compound; symmetry; method; remark; result; experimental value
Ca1 O8 Rb3 V2; C2/m; HSE06 hybrid DFT; -; theoretical Eg^dir 2.30 eV; -
Na2 O10 Sm2 Ti3; I4/mmm; HSE06 hybrid DFT; 4f levels left out; theoretical Eg^dir 4.01 eV; -
Au1 La1 S3 Sr1; Cmcm; r2SCAN meta-GGA; -; "theoretical Eg^dir 1.97 eV; theoretical electronic band gap Eg with SOC included 1.90 eV"; -
H1 K3 Mo1 O1 S4; Pmn2₁; HSE06 hybrid DFT; -; "theoretical Eg^dir 2.79 eV; theoretical electronic band gap Eg with SOC included 2.79 eV"; -
CuNiCoF6; C2/c; HSE06 hybrid DFT; -; theoretical Eg^dir 4.02 eV; -
Na3 Pa4 Rb1 S12; Im-3; HSE06 hybrid DFT; -; "theoretical Eg^dir 2.72 eV; theoretical electronic band gap Eg with SOC included 2.48 eV; theoretical minimum direct band gap with spin-orbit coupling 2.50 eV"; -
N8 Ru3 Sr8; C2/m; HSE06 hybrid DFT; -; theoretical Eg^dir 0.13 eV; -
Co1 Pa1 Te2; R3m; HSE06 hybrid DFT; -; theoretical Eg^dir 1.18 eV; -
H1 I1 Pb1 Se1; P6₃mc; HSE06 hybrid DFT; -; "theoretical Eg^dir 3.15 eV; theoretical electronic band gap Eg with SOC included 1.73 eV; theoretical minimum direct band gap with spin-orbit coupling 2.53 eV"; -
CaMgVO4F; C2/c; GW (G0W0 from r2SCAN); -; "theoretical Eg^dir 6.65 eV; spectral weight of the quasiparticle peak at the VBM 0.76; quasi-particle pole strength at the conduction band bottom 0.76"; -
Rb2PbUO6; Fm-3m; HSE06 hybrid DFT; -; "theoretical Eg^dir 2.91 eV; theoretical electronic band gap Eg with SOC included 2.60 eV; theoretical minimum direct band gap with spin-orbit coupling 2.60 eV"; -
Cs1 Hg1 Np1 S3; Cmcm; HSE06 hybrid DFT; -; theoretical Eg^dir 1.47 eV; -
C₁₀H₈AgClN₂; C2/c; HSE06 hybrid DFT; -; "theoretical Eg^dir 2.70 eV; theoretical electronic band gap Eg with SOC included 2.67 eV"; -
CePrO2Te; I4mm; r2SCAN meta-GGA; 4f levels left out; "theoretical Eg^dir 0.64 eV; theoretical electronic band gap Eg with SOC included 0.57 eV"; -
Ge1 O6 Si2; C2/c; GW (G0W0 from r2SCAN); -; "theoretical Eg^dir 8.73 eV; spectral weight of the quasiparticle peak at the VBM 0.81; quasi-particle pole strength at the conduction band bottom 0.87; theoretical electronic band gap Eg with SOC included 8.49 eV; theoretical minimum direct band gap with spin-orbit coupling 8.73 eV"; -
SnSb2Te4; R-3m; GW (G0W0 from r2SCAN); -; "theoretical Eg^dir 0.48 eV; spectral weight of the quasiparticle peak at the VBM 0.76; quasi-particle pole strength at the conduction band bottom 0.77"; -
GeO₂ (germania); Cc; HSE06 hybrid DFT; -; "theoretical Eg^dir 5.57 eV; theoretical electronic band gap Eg with SOC included 5.54 eV"; GeO2 (rutile, P42/mnm): band gap 4.68 eV (10 K, optical absorption), band gap 4.68 eV
Au1 Fr1 Mg1 S2; Cmme; HSE06 hybrid DFT; -; "theoretical Eg^dir 2.92 eV; theoretical electronic band gap Eg with SOC included 2.73 eV; theoretical minimum direct band gap with spin-orbit coupling 2.73 eV"; -
Ca1 Pd1 Te1; P6₃mc; HSE06 hybrid DFT; -; "theoretical Eg^dir 0.23 eV; theoretical electronic band gap Eg with SOC included 0.12 eV; theoretical minimum direct band gap with spin-orbit coupling 0.12 eV"; -
Br1 F1 I1 Rb3; C2/m; r2SCAN+rVV10; -; "theoretical Eg^dir 4.66 eV; theoretical electronic band gap Eg with SOC included 4.41 eV"; -
O8 Pu1 S2 Tl1; C2/m; r2SCAN meta-GGA; -; "theoretical Eg^dir 1.02 eV; theoretical electronic band gap Eg with SOC included 0.76 eV"; -
C₁₃H₁₄N₆O₂; P-1; HSE06 hybrid DFT; -; "theoretical Eg^dir 4.08 eV; theoretical electronic band gap Eg with SOC included 3.97 eV"; -
F4 Mn1 Sr1; Cmc2₁; HSE06 hybrid DFT; -; theoretical Eg^dir 5.00 eV; -
Hf1 P2 S8; P-4n2; HSE06 hybrid DFT; -; "theoretical Eg^dir 2.49 eV; theoretical electronic band gap Eg with SOC included 2.48 eV; theoretical minimum direct band gap with spin-orbit coupling 2.48 eV"; -